DFT results

formula, symmetry, case, method, result, measured
GaAlO3, Pna21, -, r²SCAN, r2SCAN Boltzmann-transport lattice thermal conductivity κ_l along the best-conducting direction at room temperature 4.85 W m-1 K-1, -
Na6GaGe2, "R-3m, #166", -, r2SCAN+rVV10, mean atomic volume 24.8 Å3/atom, -
zinc-blende GaN, F-43m, carriers: electrons, "PBEsol, with the gap widened to HSE06's", ε_∞ (scissor-corrected to the HSE06 gap) 5.2; static relative permittivity ε_r with the bandgap opened to match HSE06 9.9, -
Ge2VO6, "P42/mnm, #136", -, r2SCAN+U, net magnetic moment μ 0.00 μB/atom, -
Sc4Ir2Pt, Fd-3m, -, "r2SCAN, intrinsic part, bands filled at 300 K", spin Hall conductivity (r2SCAN) 244 ħ/e S/cm; r2SCAN spin Hall conductivity with spin polarization parallel to the spin current 0 ħ/e S/cm, -
La10MgTi7O30, P3, -, HSE, formation energy per atom -3.46 eV/atom, -
Ti2AlSi3, Amm2, -, r²SCAN, "plasma energy ħω_p (r2SCAN) 3.35 eV; ρ(300 K) for 8 nm × 8 nm wire from r2SCAN 29.7 micro-ohm cm; electrical resistivity due to phonon scattering at 77 K, calculated with Ziman's formula and the r2SCAN functional 1.43 micro-ohm cm; Drude mean free time of electrons at room temperature from the r2SCAN functional 20.9 fs; temperature coefficient of resistivity (TCR) due to electron-phonon scattering at room temperature 0.425 % per K; resistivity anisotropy ρ_max/ρ_min (r2SCAN) 2.73", -
Sc3Zr2N4, "P-3m1, #164", -, rev-vdW-DF2, mean atomic volume 13.1 Å3/atom, -
Y2CdN, "Cmcm, #63", -, first-order quasi-harmonic phonons in HSE06 (with r2SCAN's k-mesh correction), HSE06 volume at room temperature including vibrational effects 20.45 Å3/atom; absolute ratio of negative- to positive-Grüneisen mode contributions to thermal expansion at room temperature (HSE06) 0.00 %, -
CsErCdTe3, "Cmcm, #63", temperature: 300, r²SCAN, "r2SCAN Boltzmann-transport lattice thermal conductivity κ_l along the best-conducting direction at room temperature 1.31 W m-1 K-1; isotropic average of the lattice thermal conductivity tensor at room temperature without isotopic disorder (phonon Boltzmann equation, r2SCAN meta-GGA) 0.82 W m-1 K-1; four-phonon contribution to the total scattering rate of heat-carrying phonons at room temperature (BTE, r2SCAN) 16.7 %; MFP below which phonons contribute 50% of κ_lat at room temperature (r²SCAN, BTE) 11.9 nm; lattice thermal conductivity κ_a at room temperature from r2SCAN BTE calculations 1.31 W m-1 K-1; lattice contribution to the thermal conductivity along b at room temperature (Boltzmann transport, r2SCAN meta-GGA) 0.32 W m-1 K-1", -
Mn3GaVSe8, "R3m, #160", -, r²SCAN, bulk modulus 49 GPa, -
Cu2MgGeSe4, "I-42m, #121", -, "AMSET without the carriers' screening of phonons (r2SCAN's bands fitted to HSE06's, with spin-orbit coupling)", "AMSET electron drift mobility at T = 600 K 319 cm²/(V s); maximum n-type power factor at 600 K (AMSET) 8.3 μW/(cm K²); AMSET thermopower at n = 10¹⁹ cm⁻³ and T = 600 K -171 μV/K; maximum figure of merit zT under electron doping at 600 K using an assumed lattice thermal conductivity 0.39; μ_e (AMSET, 600 K, second-best axis) 294 cm²/(V s); polar optical phonon scattering rate of electrons in the pure crystal at 600 K 27.3 per ps", -
Ti5VC3, "C2/m, #12", -, r²SCAN, net magnetic moment μ 0.00 μB/atom, -
SrCaSi, "Pnma, #62", -, optB86b-vdW, net magnetic moment μ 0.00 μB/atom, -
HfV2O6, Pbcn, -, "r2SCAN+U with the gap of HSE06, with independent particles", film k at 193 nm 1.13; thin-film refractive index (n) at λ = 193 nm 2.42, -
orthorhombic YMnO3, Pnma, -, Boltzmann equation in r2SCAN, off-diagonal share of the lattice thermal conductivity at room temperature from r2SCAN Boltzmann transport 8.44 %; average relative linewidth ⟨Γ/ω⟩ at room temperature from the r2SCAN phonon Boltzmann equation 1.91 %, -
hexagonal GaTe, P63/mmc, -, r2SCAN+D4, calculated density 5.34 g/cm³; E_compound − E_competing phases -85 meV atom⁻¹, "GaTe (monoclinic, C2/m): density = 5.44 g/cm³"
NaInTe2, "I4/mcm, #140", (310) surface, r2SCAN+rVV10, surface energy σ 0.38 J/m2, -
K3BrCl2, "Immm, #71", -, optB86b-vdW, mean atomic volume 32.1 Å3/atom, -
KInSe2, "I-42d, #122", -, HSE06+D3, computed minimum vertical gap between the valence and conduction bands 2.26 eV; calculated density 4.27 g/cm³; E_compound − E_competing phases 71 meV atom⁻¹, "KInSe2 (C2/c): band gap = 2.71 eV (film, UV/visible spectroscopy)"
HfZr3O8, "P1, #1", (-111) surface, r²SCAN, surface energy σ 1.37 J/m2, -
Ca4Al6CrO16, "I-4, #82", -, HSE, computed minimum vertical gap between the valence and conduction bands 4.26 eV, -
SrMg3GeN4, "I41/a, #88", -, HSE, mean atomic volume 13.0 Å3/atom, -
LiNb8O10, "I41/amd, #141", -, r2SCANh, computed bandgap energy 0.00 eV, -